According to HSE06@PBE, CdHgBr2I2 (Pmm2, orthorhombic) has a theoretical bandgap energy of 2.36 eV.

At the GGA-PBEsol level, BaTi2SnO6 (Fm-3m, cubic) (remark: without LO-TO splitting) shows a highest optical phonon frequency at Γ of 775 cm^-1.

At the GGA-PBEsol level, Sr4AlGa3Si4H4 (P3m1, trigonal) shows a lowest optical-branch frequency at the BZ center (negative for an imaginary mode) of 92.39 cm^-1.

At the GGA-PBE level, a sheet of PtSe2 (+2% biaxial strain in its plane) (remark: without LO-TO splitting) shows a highest optical phonon frequency at Γ of 220 cm^-1.

At the GGA-PBEsol level, LiGa3 (Pm-3m, cubic) shows an electronic density of states near the Fermi level (within about 0.2 eV) of 0.337 states/eV per atom.

At the GGA-PBEsol level, wurtzite HgS shows a volume of 25.5 Å^3/atom. Experimentally, HgS (F-43m) has a volume of 25.05 Å³/atom (diffraction).

At the LDA level, GaAlSb2 (P3m1) (-4.5% biaxial strain in the (11-20) plane, other dimensions held) (remark: without LO-TO splitting) shows a highest optical phonon frequency at Γ of 366 cm^-1.

According to PET-OMAD-S (machine-learned potential), SiGe (P3m1) (-2% uniaxial strain along [0001]) (remark: without LO-TO splitting) has a highest optical phonon frequency at Γ of 477 cm^-1. Experiment gives Si0.5Ge0.5 (diamond-type random alloy, Fd-3m) a highest zone-centre phonon of 490 cm⁻¹ (film, 300 K, Raman scattering).

According to LDA, a two-dimensional (2D) nanosheet of Mo2S3Se (biaxially strained in plane by +1.2%) (remark: doubtful) has an E_vac − E_VBM of 6.10 eV.

At the RPBE level, Sc3LaO6 (R3, rhombohedral) shows a ΔEf of -3.37 eV atom⁻¹.

According to GGA-PBE, Zn3Ga (Immm, orthorhombic) (-1% isotropic strain within the (001) plane) (remark: doubtful) has an E_strain of 1.339 meV per atom.

At the GGA-PBEsol level, FePt (Imm2, orthorhombic) shows a magnetic moment of 1.58 μ_B/atom. In the lab, FePt (P4/mmm) shows a net moment of 1.7 μB/atom.